{"formula": "CaSb2 (calcium diantimonide)", "sg": "C2/m", "xc": "r²SCAN+rVV10", "formation energy per atom [eV/atom]": -0.63}
{"formula": "SrAg2Al3", "sg": "P6/mmm", "xc": "r2SCAN", "K_0 [GPa]": 76}
{"formula": "LiCa3OsO6", "sg": "R-3c", "xc": "r2SCAN", "formation energy per atom [eV/atom]": -2.52}
{"formula": "TaBO4", "sg": "I41/amd", "xc": "r²SCAN+rVV10", "shear modulus of elasticity [GPa]": 174, "Young's modulus [GPa]": 438}
{"formula": "Zr2Si (dizirconium silicide)", "sg": "I4/mcm", "case": "(001) face", "xc": "r2SCAN", "work function Φ [eV]": 4.22}
{"formula": "AgRuF7", "sg": "P21/c", "xc": "r²SCAN+rVV10", "V/N [Å³ per atom]": 13.6, "experiment": "volume = 14.41 Å³/atom (diffraction)"}
{"formula": "KAg2", "sg": "P63/mmc", "xc": "r2SCAN", "formation energy per atom [eV/atom]": 0.01}
{"formula": "SrLu2O4", "sg": "Cmcm", "case": "(001) surface", "xc": "r2SCAN", "surface energy γ [J m-2]": 1.25}
{"formula": "MgCdGe2P4", "sg": "I-4", "xc": "HSE06", "V/N [Å³ per atom]": 22.2}
{"formula": "Hf4CoBi2", "sg": "I4/mcm", "case": "(110) surface, no spin", "xc": "r2SCAN", "surface energy γ [J m-2]": 0.82}
{"formula": "AgMg2InTe4", "sg": "I-42m", "xc": "r²SCAN+rVV10", "relative area of the {001} form in the equilibrium morphology [%]": 1.9}
{"formula": "Mg15NiS16", "sg": "Im-3m", "xc": "r²SCANh", "remark": "the magnetic order is undecided", "maximum atomic magnetic moment μ_max [μB]": 1.59, "magnetization [T]": 0.04, "energy by which FM order is favored over the best competing order [meV per magnetic atom]": -1}
{"formula": "Li2MgCl4", "sg": "Imma", "xc": "evGW0 from r²SCAN", "evGW0 direct band gap [eV]": 9.17}
{"formula": "Ba5Pd3", "sg": "C2/m", "xc": "r2SCAN", "V/N [Å³ per atom]": 36.8}
{"formula": "(100) AgAlSiSe4 surface", "sg": "I-4", "xc": "r²SCAN+rVV10", "surface energy γ [J m-2]": 0.78}
{"formula": "Ga15HfSe40", "sg": "P1", "xc": "r²SCAN+rVV10", "remark": "the magnetic order is undecided", "maximum atomic magnetic moment μ_max [μB]": 0.23, "magnetization [T]": 0.01, "energy by which FM order is favored over the best competing order [meV per magnetic atom]": 0.0}
{"formula": "CdGa4Sb4S", "sg": "R3m", "xc": "r2SCAN", "net magnetic moment μ [μB per atom]": 0.00}
{"formula": "(20-1) La4Co2Sn5 surface", "sg": "C2/m", "xc": "r2SCAN", "remark": "on (20−1), N next to La, H to Co and La", "dissociation barrier of adsorbed NH3 (r2SCAN) [eV]": 0.58, "NH3 dissociated-state energy with the fragments next to each other (r2SCAN meta-GGA) [eV]": -1.95, "transition-state energy E_TS for dissociative adsorption of NH3 (r²SCAN) [eV]": -0.312}
{"formula": "Zn5TeS4", "sg": "R3m", "xc": "r²SCAN+rVV10", "formation energy per atom [eV/atom]": -0.83}
{"formula": "CeCu4Al2", "sg": "I4/mmm", "xc": "r2SCAN", "net magnetic moment μ [μB per atom]": 0.00}
{"formula": "orthorhombic CaTiO3", "sg": "Pnma", "case": "(100) surface", "xc": "band alignment (HSE06, as a correction to r²SCAN+rVV10)", "remark": "about 0.3 eV more on a face of like energy", "minimum band offset relative to silicon (HSE06) [eV]": 0.73, "HSE06 electron injection barrier from silicon at the most stable face [eV]": 0.73}
{"formula": "Ni2MnTe3", "sg": "Pmmn", "xc": "r²SCAN+rVV10", "area-normalized exfoliation energy [meV/Å²]": 27.3, "exfoliation energy E_exf (dispersion term omitted) [meV/Å²]": 10.22}
{"formula": "(31-3) NiCu4Al5 surface", "sg": "C2/m", "case": "spin-restricted", "xc": "r2SCAN", "surface energy γ [J m-2]": 1.60}
{"formula": "AcGaO3", "sg": "Pm-3m", "xc": "r2SCAN", "formation energy per atom [eV/atom]": -2.96}